First-principles data

DFT (PBEsol) run on Co6ZnGaGe4 [P6/mmm] finished: magnetization M = 0.08 μ_B/atom
rVV10 run on MnCd2Cl6 [P-31m, no. 162] finished: magnetization M = 0.56 μ_B/atom
PBEsol+SOC run on GaCo2Ta [Fm-3m, no. 225] finished: magnetization M = 0.49 μ_B/atom
r²SCAN+SOC run on AgRh2Ti3 [P4/mmm, no. 123] finished: magnetization M = 0.33 μ_B/atom
r²SCAN+rVV10 run on Mo2SSe2Te [P3m1], on the lattice of Sn2SSe2Te finished: magnetization M = 0.67 μ_B/atom
r2SCAN meta-GGA run on MoMn2Pt [P4/mmm], on the lattice of CrMn2Pt (remark: doubtful: a control may not isolate what it is meant to, or may not be quite as described) finished: magnetization M = 1.01 μ_B/atom
DFT (PBEsol) run on Fe2NaIO6 [R3, no. 146] finished: magnetization M = 0.00 μ_B/atom
HISS run on Au3Fe [I4/mmm, no. 139] finished: magnetization M = 0.91 μ_B/atom; vs expt.: Au3Fe (alloy, Fm-3m): saturation moment per atom = 0.725 μB
mBEEF run on VCo3Al2 [P4/mmm], on the lattice of ZrCo3Al2 finished: magnetization M = 0.44 μ_B/atom
DFT-LDA run on Pd3Co [I4/mmm, no. 139] finished: magnetization M = 0.73 μ_B/atom; vs expt.: Pd3Co (phase not stated): saturation moment per atom = 0.84 μB
HSE06 hybrid DFT run on ZnAuCe2Si2 [P-6m2, no. 187] finished: magnetization M = 0.49 μ_B/atom
N12-SX run on TaTiO4 [I4_1md, no. 109] finished: magnetization M = 0.17 μ_B/atom